Computed values

Compound	Space group	Case	Theory	Result	measured
B2 titanium aluminide	-	-	MACE-MPA-0 (machine-learned potential)	volume per atom 16.4 Å³/atom	-
SnGe	Pmma	+1.5% shear strain between [100] and [010]	DFT-PBE	calculated bandgap 0.00 eV	-
LiAuS	P63/mmc	-	HSEsol	calculated bandgap 0.21 eV	-
Tl2AgTiF6	Fm-3m, no. 225	+1.5% biaxial strain in the (001) plane, other dimensions held	PET-OMat-S (machine-learned potential)	strain energy E_s 1.753 meV per atom; ⟨σ_∥⟩ (tension positive) 0.956 GPa	-
AlB5As6	Amm2	at 1 GPa	GFN1-xTB (tight binding)	volume per atom 16.9 Å³/atom	-
Ag2Te (silver telluride)	Cmce, no. 64	-	PET-OMAD-S (machine-learned potential)	Debye temperature derived from elastic moduli 119.1 K	Ag2Te (α, monoclinic, P21/c): Debye temperature = 150 K (80 K)
Si2N2O	Cmc21	-1% biaxial strain in the (100) plane	PBE+D3(BJ)	volume per atom 11.6 Å³/atom	unstrained Si2N2O (Cmc21): volume = 11.76 Å³/atom (diffraction)
Co3Cu4Ti	P3m1	-	DFT-PBEsol	DOS within ~0.2 eV of E_F 0.712 states/eV per atom; spin polarization near the Fermi level -41.84 %; largest single-site spin moment (m_max) 1.585 μ_B	-
La2O3 (lanthanum oxide)	P6/mmm, no. 191	started as P321	GW (G0W0@PBE)	calculated bandgap 2.60 eV	La2O3 (P-3m1): band gap = 5.5 eV (optical edge)
NaAlTe2	I4/mcm, no. 140	at 1 GPa	PBE+D3(BJ)	average electron effective mass 0.27 m0	-
SnGeO4	P2/c, no. 13	-1.2% biaxial strain in the (100) plane	DFT (LDA)	calculated smallest direct gap 1.784 eV	-
C (carbon)	-	2D sheet	HSEsol	calculated bandgap 0.00 eV	-
CdHgSSe	P3m1, no. 156	-	DFT (r2SCAN)	formation energy from the elements -0.47 eV/atom	-
SnGe2Si5	P3m1, no. 156	+1.6% biaxial strain in the (0001) plane, other dimensions held	PET-OMat-S (machine-learned potential)	strain energy E_s 6.005 meV per atom; ⟨σ_∥⟩ (tension positive) 2.501 GPa	-
orthorhombic NiGe	Pnma	-0.8% biaxial strain in the (001) plane	PET-OMAD-S (machine-learned potential)	volume per atom 13.0 Å³/atom	unstrained NiGe (Pnma): volume = 13.40 Å³/atom (diffraction)
WMoS4	P-6m2	-	optB88-vdW	volume per atom 18.4 Å³/atom	-
PbSb2O6	P-31m	-	DFT-PBEsol	min. optical phonon freq. at Γ (imag. as negative) 75.97 cm-1; direction-averaged optical dielectric constant 4.514; static refractive index n(0) averaged over directions 2.125	refractive index = 1.92 (at 589 nm, along c, immersion in Cargille liquids)
Si2GeN4	P1, no. 1	+1% uniaxial strain along [010], other dimensions held	DFT (LDA)	calculated bandgap 3.72 eV	-
ScAuGa	P63mc	-	PET-MAD-S 1.6 (machine-learned potential)	bulk modulus B 91 GPa	-
TiW	Cmmm, no. 65	+2% biaxial strain in the (001) plane, other dimensions held	DFT-PBEsol	DOS within ~0.2 eV of E_F 1.373 states/eV per atom; avg. Fermi velocity v_F 4.035 10⁵ m/s; strain energy E_s 18.21 meV per atom; ⟨σ_∥⟩ (tension positive) 8.921 GPa	-
ScPb2NbO6	P4/mmm, no. 123	-	DFT-PBEsol	volume per atom 13.2 Å³/atom	-
Y3Si6N11	P4bm, no. 100	at 12 GPa	MACE-MPA-0+D3(BJ) (machine-learned potential)	volume per atom 10.9 Å³/atom	-
β-sodium disulfide	P63/mmc, no. 194	-	TPSS	calculated smallest direct gap 1.521 eV	-
CuZn2InSe4	I-42m, no. 121	at 2 GPa	DFT-PBE	cell parameter a 5.737 Å; cell parameter along the c axis 11.50 Å; ρ 5.483 g/cm³; mean nearest-neighbor separation 2.448 Å; d_min(Se–first shell) 2.406 Å; maximum first-shell bond length around selenium 2.613 Å	-